Li13P4N10Cl3 (Fm-3m): calculated and measured properties

Volume: calculated: r²SCAN 11.07 Å³/atom | expt.: 11.27 Å³/atom (298 K, diffraction)